Simulation summary

Crystal & Symmetry & Case & Method & Remark & Result & experimental value \\
\hline
NbI5 & P-1 & geometry optimized at the r²SCAN+rVV10 level & G₀W₀@PBE & - & calculated Eg^dir 1.60 eV & - \\
L12 CrPt3 & Pm-3m & - & MS2 & - & E_form -0.30 eV atom⁻¹ & - \\
CeSn3 & Pm-3m & - & vdW-DF2 & - & bulk modulus B 40 GPa & bulk modulus = 54 GPa \\
yttrium gallium garnet (Y3Ga5O12) & - & - & BLYP & - & average volume per atom 12.3 Å³ per atom & volume = 11.55 Å³/atom (diffraction) \\
cubic ScF3 & - & - & r2SCANh & - & average volume per atom 16.3 Å³ per atom & volume = 16.15 Å³/atom (300 K, diffraction) \\
Y2C electride & R-3m & - & BLYP & - & calculated bandgap energy 0.00 eV & band gap = 0 eV (metallic, no gap) \\
alpha-Ti3AlC2 & - & - & r2SCAN, Reuss's bound at 300 K & - & bulk modulus B 161 GPa & bulk modulus = 165 GPa (295 K) \\
perovskite NdScO3 & - & - & r2SCAN meta-GGA & of the electrons alone, at long wavelengths & refractive index (RI) 2.13; optical birefringence 0.0552 & NdScO3 (Pnma): refractive index = 2.15 (film, ellipsometry at 400 nm) \\
Rb4Ge(P2S6)2 & C2/c & - & B3LYP & - & average volume per atom 32.8 Å³ per atom & volume = 27.35 Å³/atom (293 K, diffraction) \\
PrB6 & Pm-3m & - & r2SCAN meta-GGA & - & unit-cell edge length a 4.140 Å & a = 4.121 Å (CaB6 type) \\
rock-salt NaBr & - & - & DFT-LDA & - & E_form -1.58 eV atom⁻¹ & formation enthalpy = -361 kJ/mol (compiled standard enthalpy) \\
B2 CsCl & - & - & HSEsol & - & total (electronic + ionic) dielectric constant 7.9 & static permittivity = 7.2 (table mostly at 300 K) \\
phenakite-type Li2BeF4 & - & - & vdW-DF2 & - & unit-cell edge length a 13.461 Å; c-axis lattice parameter 9.007 Å & a = 13.29, c = 8.91 Å (Be2SiO4 type, single crystal, hexagonal cell, single-crystal X-ray diffraction) \\
Pb2NbO2(SeO3)2Cl & P21 & structure relaxed at the r²SCAN level & QSGW & - & calculated bandgap energy 5.00 eV & Pb2NbO2(SeO3)2Cl (monoclinic): band gap = 3.67 eV \\
V2AlC MAX phase & P63/mmc & - & DFT (PBEsol) & - & longitudinal velocity of sound 8.63 km/s; shear sound velocity 5.32 km/s; ΘD 769 K & longitudinal speed of sound = 7.989 km/s (polycrystal, ultrasonic speeds of sound), transverse speed of sound = 4.913 km/s (polycrystal, ultrasonic speeds of sound), Debye temperature = 696 K (polycrystal, from elastic constants, ultrasonic speeds of sound) \\
bismuthinite (Bi2S3) & Pnma & geometry optimized at the r²SCAN+rVV10 level & r2SCAN+rVV10 with independent particles and HSE06's gap, where absorption reaches 1 per μm & - & calculated optical gap 2.17 eV & band gap = 1.3 eV (direct) \\
pyrite CoS2 & - & - & vdW-DF2 & - & E_form -0.35 eV atom⁻¹ & formation enthalpy = -36.6 kcal/mol (pyrite, 298 K) \\
Li2In2SiS6 & Cc & - & HSE06 hybrid DFT & - & average volume per atom 22.5 Å³ per atom & volume = 21.87 Å³/atom (296 K, diffraction) \\
hexagonal close-packed Lu & - & - & RPBE & - & site-resolved spin magnetic moment of Lu 0.00 μ_B & - \\
Heusler Ru2HfSn & - & - & rev-vdW-DF2 & - & average volume per atom 16.4 Å³ per atom & - \\
Zn2In2S5 & R3m & - & LAK & - & E_form -0.88 eV atom⁻¹ & - \\
Cs5P5Se12 & P-4 & - & LAK & - & calculated Eg^dir 1.97 eV & optical gap = 2.17 eV (approximate absorption edge) \\
Ta4AlC3 & P63/mmc & - & r2SCAN+D4 & - & bulk modulus B 254 GPa & bulk modulus = 260 GPa \\
chalcopyrite CdGeAs2 & - & - & HSEsol & - & calculated bandgap energy 0.54 eV & band gap = 0.57 eV \\